Simulation summary

[r²SCAN+rVV10] cubic gadolinium(III) oxide: spin magnetic moment of Gd = 6.86 Bohr magnetons
[G0W0 from PBE] orthorhombic CsTbCdSe₃ (space group Cmcm), cell and ions relaxed in r2SCAN+rVV10 (remark: 4f levels left out): calculated lowest direct bandgap = 3.40 eV [lab value: band gap 2.67 eV (single crystal, (010) face)]
[r²SCAN-L] wurtzite magnesium telluride: calculated lowest direct bandgap = 3.02 eV [lab value: band gap 3.49 eV (β, wurtzite, direct)]
[HSEsol] cadmium(II) telluride: stiffness matrix element C33 = 56.8 GPa, stiffness matrix element C44 = 21.8 GPa, stiffness matrix element C66 = 21.8 GPa [lab value: C44 20.18 GPa (zinc blende, 298 K)]
[B3LYP] orthorhombic bismuthyl iodate (space group Pca2₁): calculated lowest direct bandgap = 4.44 eV
[PBE+D3] elemental silicon (remark: without LO-TO splitting): highest optical phonon frequency at Γ = 517 cm-1 [lab value: highest zone-centre phonon 520.2 cm⁻¹ (diamond, single crystal, 298 K, Raman scattering)]
[vdW-DF2] iridarsenite (iridium diarsenide): V/N = 20 Å3/atom [lab value: volume 17.34 Å³/atom (diffraction)]
[revTPSS] yttrium gallium garnet (YGG): calculated lowest direct bandgap = 3.47 eV [lab value: band gap 6.6 eV (garnet, 298 K)]